## cubic xenon in Im-3m, at 1.5 GPa
PET-OMAD-S+D3(BJ) (machine-learned potential) results
mean atomic volume: 44.7 Å³ per atom

## CS2 in P42/mnm, at 3 GPa
rev-vdW-DF2 results
mean atomic volume: 21.0 Å³ per atom

## tetragonal BiCa₄ClS₂ in I4/mmm
r2SCAN results
calculated bandgap energy: 1.48 eV

## rhombohedral I₂La₂Pb in R-3m, +0.5% biaxial strain in the (001) plane
PBEsol+D3(BJ) results
remark: doubtful: the gap is so narrow that the bands may be inverted
directionally averaged hole effective mass (harmonic mean): 0.567 m_e

## ZnMg5Se4Te2 in P3m1
HSE06 results
mean atomic volume: 28.0 Å³ per atom

## orthorhombic IrMo₃Ta₄ in Pmmm
r2SCAN results
mean atomic volume: 16.5 Å³ per atom

## cubic neptunium monotelluride in Fm-3m
LDA results
bulk modulus B0: 74 GPa
observed: bulk modulus 62 GPa

## tetragonal Ge₂PbSeTe₂ in I4/mmm
MACE-MPA-0 (machine-learned potential) results
mean atomic volume: 28.3 Å³ per atom